First-principles data

Calculations on TeCl6 (R-3) with rev-vdW-DF2 yield a formation enthalpy of -0.5 eV per atom.
With r2SCAN, we obtain for Mo1 O8 V2 (Pmn21, #31) a formation enthalpy of -2.3 eV per atom.
Calculations on B4 Nb1 Y1 (P6/mmm, #191) with r2SCAN yield a formation enthalpy of -0.8 eV per atom.
With HSE06, we obtain for Ge1 In1 O6 Sb1 (P42nm, #102) a formation enthalpy of -1.5 eV per atom.
Calculations on palladium cobalt oxide delafossite with r2SCAN+rVV10 yield a formation enthalpy of -1.1 eV per atom.
Calculations on Pb1 Th1 (Fm-3m, #225) with PBEsol yield a formation enthalpy of -0.3 eV per atom.
Calculations on Ba1 La2 O5 Zn1 (I4/mcm, #140) with r2SCAN yield a formation enthalpy of -3.1 eV per atom.
With r2SCAN+rVV10, we obtain for Ca2 Sb1 Te4 Tl1 (P21/m, #11) a formation enthalpy of -1.0 eV per atom.
Calculations on As1 P1 S3 (C2, #5) with r2SCAN+D4 yield a formation enthalpy of -0.2 eV per atom.
Calculations on S1 Se1 Zr1 (P3m1, #156) with r2SCAN yield a formation enthalpy of -1.7 eV per atom.
With r2SCAN+rVV10, we obtain for Lu2WMoN6 (Pc) a formation enthalpy of -1.2 eV per atom.
With HSE06, we obtain for Rb2LiBiF6 (P4/mmm) a formation enthalpy of -2.7 eV per atom.
With PBEsol, we obtain for O7 S1 Se1 Zr1 (P3, #143) a formation enthalpy of -1.9 eV per atom.
Calculations on wurtzite GaN (P63mc) with r2SCAN yield a formation enthalpy of -0.7 eV per atom. In the lab, it shows a formation enthalpy of -130 kJ/mol (a quantity whose measured values have been debated).
With r2SCAN+rVV10, we obtain for PbBrCl (Pnma) a formation enthalpy of -1.3 eV per atom.
With r2SCAN, we obtain for Ca(ClO2)2 (C2/m) a formation enthalpy of -0.9 eV per atom. As measured, Ca(ClO2)2 (phase not stated) has a formation enthalpy of -162.1 kcal/mol (298 K).